DFT results

GFN1-xTB (tight binding) run on Pd7Al [Fm-3m] finished: volume = 15.4 Å3/atom
rigid-ion Morse (force field) run on rhombohedral SrAl2ZrO6 [R32, No. 155] finished: volume = 10.4 Å3/atom
PET-OMAD-S (machine-learned potential) run on monoclinic Hf5MoC6 [C2/m, No. 12] finished: volume = 11.8 Å3/atom
DFT (r2SCAN) run on tetragonal CdSe [P42/mnm, No. 136], ε_biax = +3% in the (100) plane finished: volume = 30.2 Å3/atom [measured: unstrained CdSe (P63mc): volume = 28.05 Å³/atom (diffraction)]
MACE-MPA-0 (machine-learned potential) run on rhombohedral In4AlP2As3 [R3m, No. 160] finished: volume = 27.0 Å3/atom
rev-vdW-DF2 run on Bi2Sb2Se3Te3 [R-3m], R-3m order with 20% unlike pairs finished: volume = 30.7 Å3/atom
DFT (r2SCAN) run on cubic TiOsFeAl [F-43m, No. 216], ε_biax = +2.4% in the (001) plane finished: volume = 13.7 Å3/atom
HISS run on orthorhombic LiCuAg3Zn4 [Imm2, No. 44], ε_biax = +1.5% in the (010) plane finished: volume = 15.5 Å3/atom
DFT (PBEsol) run on orthorhombic Hf2SSeTe2 [Pmm2, No. 25] finished: volume = 27.5 Å3/atom
HSE03 run on Ti6Sc2N [P-3m1] finished: volume = 17.2 Å3/atom
DFT (PBEsol) run on rhombohedral CsLaSTe [R3m, No. 160], ε_biax = -2.4% in the (0001) plane finished: volume = 35.0 Å3/atom
DFT (r2SCAN) run on orthorhombic Nb15Co [Cmmm, No. 65], ε_[010] = -0.8%, uniaxial finished: volume = 17.4 Å3/atom
DFT (PBEsol) run on monoclinic MgHg2STe2 [Cm, No. 8], pressurized to 1 GPa finished: volume = 29.9 Å3/atom
PET-OMat-S+D3(BJ) (machine-learned potential) run on triclinic C4H10Te [P1, No. 1] finished: volume = 9.8 Å3/atom
hybrid DFT (HSE06) run on tetragonal Ta8Ru3Zn [P4/mmm, No. 123], pressurized to 4 GPa finished: volume = 16.2 Å3/atom
DFT (PBEsol) run on Sc5Pt4Si [P4/mmm] finished: volume = 17.4 Å3/atom
DFT (PBEsol) run on NbBi6O12 [R-3] finished: volume = 14.9 Å3/atom
revTPSS run on hcp Hf [P63/mmc] finished: volume = 21.7 Å3/atom [measured: volume = 22.35 Å³/atom (diffraction)]
MACE-MPA-0 (machine-learned potential) run on hexagonal Cr2GeN [P63/mmc, No. 194] finished: volume = 10.8 Å3/atom
MACE-MPA-0 (machine-learned potential) run on La3Te2S2 [C2/m] finished: volume = 33.3 Å3/atom
EAM (force field) run on tetragonal Ni4Pt4Cu [I4/mmm, No. 139], ε_biax = +3% in the (110) plane finished: volume = 12.5 Å3/atom
PET-OMAD-S+D3(BJ) (machine-learned potential) run on monoclinic C20H8S2 [P21/c, No. 14], pressurized to 3 GPa (remark: doubtful: it relaxed to a cell whose proportions differ from the given one's by over 8%) finished: volume = 8.8 Å3/atom [measured: C20H8S2 (P21/c) at ambient pressure: volume = 10.75 Å³/atom (173 K, diffraction)]
r²SCAN+rVV10 run on trigonal SrGe2Te3 [P-3m1, No. 164] finished: volume = 29.9 Å3/atom
SevenNet-l3i5 (machine-learned potential) run on Mn2FeGa [P4/mmm] finished: volume = 12.8 Å3/atom
PET-OMat-S (machine-learned potential) run on rhombohedral Pb4MgS2Se3 [R-3m, No. 166] finished: volume = 27.0 Å3/atom
MACE-MPA-0 (machine-learned potential) run on monoclinic Al2W2O7 [C2/m, No. 12] (remark: doubtful: it relaxed to a cell whose proportions differ from the given one's by over 8%) finished: volume = 12.0 Å3/atom
hybrid DFT (HSE06) run on orthorhombic CaCu2O3 [Pmmn, No. 59], ε_[100] = +1.5%, uniaxial finished: volume = 12.4 Å3/atom
DFT (r2SCAN) run on Ta2Ni3 [P4/nmm], -0.5% biaxial strain in the (001) plane finished: volume = 13.4 Å3/atom
MS1 run on Au2CdZn [I4/mmm] (remark: doubtful: it relaxed to a cell whose proportions differ from the given one's by over 8%) finished: volume = 16.9 Å3/atom
PET-OMAD-S+D3(BJ) (machine-learned potential) run on orthorhombic AgAlS2 [Pna21, No. 33], ε_[001] = +1.5%, uniaxial finished: volume = 20.2 Å3/atom [measured: unstrained AgAlS2 (P3m1): volume = 18.14 Å³/atom (diffraction)]
DFT (r2SCAN) run on orthorhombic V15Fe [Cmmm, No. 65] finished: volume = 13.0 Å3/atom
mBEEF run on orthorhombic NiS2 [Pnnm, No. 58] finished: volume = 15.0 Å3/atom [measured: NiS2 (Pa-3): volume = 15.32 Å³/atom (295 K, diffraction)]